First-principles data

At the r²SCAN level, Ni5RhZn6 (Cmmm) shows a volume per atom of 11.9 Å^3/atom.

At the r²SCAN level, Al2Ir2NiCrZr2 (P-4m2) shows a volume per atom of 15.6 Å^3/atom.

At the r²SCAN level, SnInSr (P-6m2) shows a volume per atom of 32.2 Å^3/atom.

According to r²SCAN, KPtIO6 (P312) has a volume per atom of 15.6 Å^3/atom.

According to r2SCAN+rVV10, FrGdTe2 (R-3m) has a volume per atom of 40.4 Å^3/atom.

At the r2SCAN+rVV10 level, PtLa5Te4 (I4/mmm) shows a volume per atom of 32.6 Å^3/atom.

According to r²SCAN, PdBr3F (C2/m) has a volume per atom of 23.5 Å^3/atom.

At the r²SCAN level, Ir5Ce2B4 (Fmmm) shows a volume per atom of 14.2 Å^3/atom.

At the r²SCAN level, Nb14RhPd (Cmmm) shows a volume per atom of 17.5 Å^3/atom.

According to r²SCAN, Au5Zr3 (P4/mmm) has a volume per atom of 19.1 Å^3/atom.

At the r²SCAN level, MgHf2Au2 (P4/mbm) shows a volume per atom of 20.0 Å^3/atom.

At the r²SCAN level, GaInIrCa (C2/m) shows a volume per atom of 20.9 Å^3/atom.

At the r²SCAN level, Pu3CeLi4S8 (R-3m) shows a volume per atom of 21.8 Å^3/atom.

At the r²SCAN level, Ta3SnS8 (P63mc) shows a volume per atom of 22.5 Å^3/atom.

According to r2SCAN+rVV10, Na2Tl3AgBr6 (C2/m) has a volume per atom of 29.8 Å^3/atom.

According to r2SCAN+U, Ru4Mn2BaO11 (C2/c) has a volume per atom of 11.5 Å^3/atom.

According to r2SCAN+U, Np2TlRb2O7 (P-1) has a volume per atom of 17.7 Å^3/atom.

According to r²SCAN, Ca5Ba (P4/mmm) has a volume per atom of 46.6 Å^3/atom.

According to r²SCAN, Pt2ZrSc (Amm2) has a volume per atom of 18.8 Å^3/atom.

At the r2SCAN+rVV10 level, CuHP2O6 (C2/c) shows a volume per atom of 11.4 Å^3/atom.

At the r2SCAN+U level, MnVO(PO4) (P-1) shows a volume per atom of 11.5 Å^3/atom.

At the r²SCAN level, TlAlSiO4 (Pnma) shows a volume per atom of 15.1 Å^3/atom. When TlAlSiO4 (P21/c) is measured, the volume is 15.04 Å³/atom (diffraction).

At the r2SCAN+rVV10 level, GaCu3Te4 (R3m) shows a volume per atom of 25.7 Å^3/atom.

According to r2SCAN+rVV10, Ca4Li3CsBr12 (Im-3) has a volume per atom of 30.0 Å^3/atom.

At the r²SCAN level, NiCo5Ti4 (P4/mmm) shows a volume per atom of 12.8 Å^3/atom.

At the r²SCAN level, Mo2TiB2 (P4/mbm) shows a volume per atom of 11.2 Å^3/atom.

According to r²SCAN, GaIr2 (Cmc21) has a volume per atom of 14.1 Å^3/atom.

At the r²SCAN level, Sc4Mg3Ag (P4/mmm) shows a volume per atom of 22.3 Å^3/atom.

At the r²SCAN level, Ca3Na2Si3O10 (C2/c) shows a volume per atom of 13.1 Å^3/atom. Experimentally, Ca3Na2Si3O10 (C2/c) has a volume of 13.76 Å³/atom (diffraction).

At the r²SCAN level, Pt3Ca3Ge (C2/m) shows a volume per atom of 22.0 Å^3/atom.

According to r2SCAN+U, Cs2Cr(SO4)2·6H2O (P21/c) has a volume per atom of 12.0 Å^3/atom. Experiment gives it a volume of 11.99 Å³/atom (293 K, diffraction).

At the r²SCAN level, ZnRh3V2 (P4/mmm) shows a volume per atom of 13.5 Å^3/atom.